Simulation summary

formula & space group & system & functional & remark & result & experimental value \\
\hline
IrNi2Sn & P4/mmm & - & RPA@r²SCAN & doubtful: it includes the strain energy of another functional's geometry & formation enthalpy -0.18 eV/atom & - \\
In2Au2Sn & P3m1 & - & r2SCAN & - & unit-cell parameter a 4.424 angstrom; c-axis lattice parameter 7.207 angstrom; density 10.09 g cm⁻³; mean nearest-neighbor separation 2.820 angstrom & - \\
Cd3 Mg1 S2 Te2 & Pmm2 & - & PET-MAD-S 1.6 (machine-learned potential) & without LO-TO splitting & maximum zone-center phonon frequency (no LO-TO splitting) 310 cm⁻¹ & - \\
Li1 Ru1 Si1 Ta1 & F$\bar{4}$3m & - & r2SCAN & - & V/N 13.6 Å³/atom & - \\
SiO2 & P6222 & +0.8% uniaxial strain along [0001] & HSE06@PBE & - & computed band gap E$_g$ 7.51 eV & unstrained SiO2 (phase not stated): band gap = 9.0 eV (indirect) \\
Al6N5As & R3 & - & PBEsol & - & V/N 12.0 Å³/atom & - \\
trirutile ZnTa$_2$O$_6$ & - & - & MACE-MPA-0 (machine-learned potential) & - & V/N 11.9 Å³/atom & ZnTa2O6 (Pbcn): volume = 11.32 Å³/atom (diffraction) \\
FeN3O3Br & P63mc & - & MGGAC & - & computed minimum direct energy gap 1.817 eV & - \\
B4 C1 Cl6 O1 & R3m & +4.5% shear deformation between [0001] and [11$\bar{2}$0] & HSE06+D3 & doubtful: the result may have an error that comes from the set-up or the analysis & CBM effective mass 2.66 m_0 & - \\
CrB-type ZrSi & - & uniaxial strain ∥ [001]: -3%, transverse dimensions constant & HISS & - & computed band gap E$_g$ 0.00 eV & unstrained ZrSi (B27, Pnma): band gap = 0 eV (metallic, no gap) \\
La1 N1 Ni2 Si2 & P4/mmm & - & r2SCAN & - & density of states within about 0.4 eV of the Fermi energy 0.383 states/eV per atom & - \\
As1 Au1 Zn1 & P$\bar{4}$3m & - & HSE06 & doubtful: it includes the strain energy of another functional's geometry & energy relative to the F$\bar{4}$3m ordering 65.43 meV atom⁻¹ & - \\
BaSb3 & P21/c & -3.6% biaxial strain in the (001) plane, other dimensions held & r2SCAN & - & energy relative to the unstrained structure 19.99 meV atom⁻¹; average of the two in-plane principal stresses (tension taken as positive) -2.567 GPa & - \\
RhNi4 & I4/mmm & +2% biaxial strain in the (001) plane, other dimensions held & r2SCAN & - & net spin moment 0.81 μB/atom & - \\
Sn2Pb2SSe3 & P3m1 & - & PBEsol & - & computed band gap E$_g$ 0.59 eV & - \\
Cr1 Nb8 & I4/mmm & - & GFN1-xTB (tight binding) & - & compression modulus 107 GPa & - \\
Ag5 Sn2 & P$\bar{1}$ & -0.8% isotropic strain within the (010) plane & PBEsol & - & density of states within about 0.2 eV of the Fermi energy 0.319 states/eV per atom; energy relative to the unstrained structure 0.555 meV atom⁻¹; average of the two in-plane principal stresses (tension taken as positive) -0.576 GPa & - \\
Zn2PN3 & Cmc21 & - & vdW-DF3-opt2 & doubtful: it includes the strain energy of another functional's geometry & formation enthalpy -0.49 eV/atom & - \\
F5 Mo1 & C2/m & - & LDA & - & highest spin magnetic moment among all atomic sites 0.728 μ_B & - \\
As1 Ce1 Sb1 & P4/nmm & keeping the UAsSb lattice & r2SCAN & doubtful: the average over energy may be far from the value at the Fermi level itself, and can even change the other way & density of states within about 0.4 eV of the Fermi energy 1.503 states/eV per atom & - \\
Ir5 W1 & Amm2 & -2.4% isotropic strain within the (100) plane & r2SCAN & - & V/N 14.0 Å³/atom & - \\
Ge1 Pb1 Te6 & P4/mmm & +2.4% isotropic strain within the (110) plane & LDA & - & density of states within about 0.2 eV of the Fermi energy 0.415 states/eV per atom & - \\
NbIr3 & P63/mmc & - & rVV10 & - & formation enthalpy -0.59 eV/atom & - \\
Co2 N1 & Pbcn & - & HSE06 & - & formation enthalpy 0.58 eV/atom & - \\
Cd1 Ge1 K2 & Cmcm & - & rSCAN & - & computed band gap E$_g$ 0.21 eV & - \\
Sc8 Se9 Te3 & C2 & +1.5% isotropic strain within the (010) plane & MACE-MPA-0 (machine-learned potential) & - & V/N 26.5 Å³/atom & - \\
Te1 Ti2 & P6$_3$/mmc & - & mBEEF & - & density of states within about 0.2 eV of the Fermi energy 0.707 states/eV per atom & - \\
B1 Ca1 Li1 N2 & I$\bar{4}$m2 & - & LDA & - & Voigt–Reuss–Hill shear modulus 9.71 GPa; Hill-averaged Young's modulus 27.84 GPa; elastic tensor component C$_{11}$ 79.38 GPa; elastic tensor component C$_{12}$ 75.89 GPa; elastic tensor component C$_{13}$ 55.45 GPa & - \\
Al1 Fe2 In1 Rh2 Ti2 & P$\bar{4}$m2 & - & HSE06 & doubtful & computed minimum direct energy gap 0.972 eV & - \\
BaSrTl2I6 & R3 & +3% uniaxial strain along [0001] & PBEsol & - & CBM effective mass 0.88 m_0 & - \\
Nb4TeS7 & P3m1 & +1.12% shear strain between [11-20] and [0001] & SCAN+rVV10 & - & density of states within about 0.4 eV of the Fermi energy 0.517 states/eV per atom & - \\
Se1 Sn1 Ta2 Te5 & Cm & - & rVV10 & - & density of states within about 0.2 eV of the Fermi energy 0.456 states/eV per atom & - \\